DFT results

| compound | space group | system | theory | result | experiment |
|---|---|---|---|---|---|
| B1 SrS | - | (001) slab, slab thickness = 12.1 Å | LDA | surface energy σ 0.59 J m-2 | - |
| CdSnO3 | C2/m | - | PBEsol | length of lattice vector a 11.93 Å; cell length b 3.249 Å; c lattice constant 7.329 Å; volumetric mass density 6.808 g/cm³; average distance from each atom to its closest neighbor 2.055 Å; β (conventional cell) 106.5 degrees | CdSnO3 (perovskite type, Pnma): density 7.615 g/cm³ (X-ray cell volume) |
| ordered W<sub>0.5</sub>Mo<sub>0.5</sub>Te<sub>2</sub> | #12 | 2D slab, 1L nanosheet | PBE+D3(BJ) | average distance from each atom to its closest neighbor 2.722 Å; vertical distance between the top and bottom atoms 3.644 Å; length of lattice vector a 3.506 Å; cell length b 6.074 Å | - |
| Al<sub>5</sub>GaNP<sub>2</sub>As<sub>3</sub> | #8 | - | LDA | calculated E<sub>LUMO</sub> − E<sub>HOMO</sub> 0.046 eV | - |
| Co<sub>2</sub>Cu<sub>3</sub> | #71 | - | MEAM (force field) | atomic volume 11.7 Å³/atom | - |
| Nb2WMoS8 | Pmm2 | neutral Nb vacancy (site 2 of 2), 24-atom cell, from the pure elements | rev-vdW-DF2 | energy of formation 5.60 eV | - |
| YB12 | Fm-3m | (001) surface, 11.2 Å film | r²SCAN | work function Φ 5.39 eV | YB12 (Fm-3m): work function 4.59 eV (298 K) |
| HgTeWO6 | P-421m | - | PET-OMAD-S (machine-learned potential) | Hill-averaged shear modulus G<sub>H</sub> 20.05 GPa; E<sub>VRH</sub> 53.88 GPa; elastic stiffness constant C<sub>11</sub> 121.0 GPa; elastic stiffness constant C<sub>12</sub> 65.04 GPa; elastic stiffness constant C<sub>13</sub> 27.95 GPa; elastic stiffness constant C<sub>33</sub> 69.46 GPa | - |
| GaAl<sub>2</sub>PAs<sub>2</sub> | #119 | (100) slab, slab thickness = 8.0 Å | RPBE | electron affinity χ 4.04 eV | - |
| TaNb<sub>2</sub>W<sub>3</sub>C<sub>5</sub> | #8 | - | PBEsol | volumetric mass density 12.89 g/cm³; average distance from each atom to its closest neighbor 2.114 Å; length of lattice vector a 5.383 Å; cell length b 9.343 Å; c lattice constant 5.337 Å; β (conventional cell) 110.1 degrees | - |
| B2SbP | P-4m2 | - | r²SCAN | enthalpy of mixing ΔH<sub>mix</sub> from the F-43m end members BSb and BP 146.9 meV/atom | - |
| FeNiB2 | Amm2 | (010) surface, 8.6 Å film | PBEsol | work function Φ 4.82 eV | - |
| Ni<sub>2</sub>CuAl | #25 | - | PBEsol | length of lattice vector a 2.605 Å; cell length b 3.459 Å; c lattice constant 5.026 Å; volumetric mass density 7.623 g/cm³; average distance from each atom to its closest neighbor 2.470 Å; avg. distance from Ni to its 12 NNs 2.516 Å | - |
| Zn<sub>2</sub>HfO<sub>4</sub> | #227 | - | PBEsol | average high-frequency dielectric constant 4.528; orientationally averaged refractive index in the long-wavelength limit 2.128; birefringence Δn (n<sub>e</sub> − n<sub>o</sub>) 0.000 | - |
| ScAlN2 | P4/mmm | (110) surface, 8.6 Å film | HSE06 | calculated electronic band gap 2.52 eV | - |
| Li<sub>3</sub>Sb | #194 | - | LDA | atomic volume 18.3 Å³/atom | volume 19.88 Å³/atom (diffraction) |